Computed values

When TiW2GeSi5 (I4mm) is calculated with PET-MAD-S 1.6 (machine-learned potential), the ΔH_f is -0.29 eV atom⁻¹.

When Co2AuLiO4 (C2/m) is calculated with DFT (PBEsol), the mean atomic volume is 10.3 Å^3/atom.

When FeNi (R-3m) is calculated with DFT (PBEsol), the ΔH_f is 0.01 eV atom⁻¹.

We ran PET-MAD-S 1.6 (machine-learned potential) on PbAu2P2 (Cmcm) and found that its ΔH_f is -0.17 eV atom⁻¹.

We ran DFT (PBEsol) on Na4Au2SbAs (Amm2) (+1.5% biaxial strain in the (100) plane) and found that its directionally averaged hole effective mass (harmonic mean) is 0.300 m_0.

Experimentally, MoSe1.5Te0.5 (alloy, P63/mmc) has an optical gap of 1.42 eV (1 layer, photoluminescence peak). We ran DFT-LDA on ordered MoSe1.5Te0.5 (P3m1) (under biaxial strain of +1.6% in the (0001) plane) and found that its calculated energy band gap is 0.48 eV.

When ordered In0.5Ga0.5Sb (P3m1) is calculated with r2SCAN+rVV10, the lowest Γ-point phonon frequency excluding acoustic modes (imaginary reported as negative) is 32.76 cm^-1.

When In2Sb2PAs3 (Pmm2) (+1.12% shear, axes [010] and [001]) is calculated with DFT (PBEsol), the strain energy E_s is 0.099 meV per atom and the shearing stress (τ) is 0.098 GPa.